Ta2Pd (space group I4/mcm, tetragonal) | HSE12 | theoretical band-gap energy: 0.00 eV
CaAl2Te4 (space group P4/nbm, tetragonal), -1% (001) biaxial strain | HSE06 | theoretical band-gap energy: 1.97 eV
PbSbO2F (space group P21/m, monoclinic) | DD-r²SCANH+SOC | theoretical band-gap energy: 4.55 eV
InBiS4 (space group P2/c, monoclinic) | HISS | theoretical band-gap energy: 0.77 eV
TaCo2B2 (space group I4/mmm, tetragonal) | r2SCAN | theoretical band-gap energy: 0.00 eV
ordered In0.5Al0.5As0.75Sb0.25 (space group R3m, rhombohedral), uniaxial strain ∥ [1-100]: +1% | HSE06 | theoretical band-gap energy: 0.17 eV
SrInGeH (space group P3m1, trigonal), keeping the SrInSnH lattice | LDA | theoretical band-gap energy: 0.18 eV
ordered Cd0.6Zn0.4Te (space group I-4m2, tetragonal) | r2SCAN | theoretical band-gap energy: 1.30 eV; vs observed: Cd0.6Zn0.4Te (alloy, F-43m): band gap 1.84 eV (film, 4.5 K, exciton photoluminescence plus binding energy)
Zr2Nb2Pd (space group I4/mmm) | SCAN | theoretical band-gap energy: 0.00 eV
GaBAs2 (space group P-4m2, tetragonal), at 9 GPa | r²SCAN+D3(BJ) | theoretical band-gap energy: 0.63 eV
NaLiZrSe3 (space group C2/m, monoclinic) | DD-RSH-CAM | theoretical band-gap energy: 2.21 eV
Zr3WIn2C2 (space group P3m1, trigonal) | optB86b-vdW | theoretical band-gap energy: 0.00 eV
Ca2HgP2 (space group I4/mmm, tetragonal), keeping the Sr2HgP2 lattice | HSE06 | theoretical band-gap energy: 1.14 eV
N2S3O2 (space group C2/c, monoclinic) | HSE06+D3(BJ) | theoretical band-gap energy: 2.34 eV
Ti3N4 (space group R-3m), on the lattice of Zr3N4 | LDA+U | theoretical band-gap energy: 0.00 eV; vs observed: unstrained Ti3N4 (phase not stated): optical gap 0.93 eV
Al5Sb3As2 (space group Cm) | BEEF-vdW | theoretical band-gap energy: 1.15 eV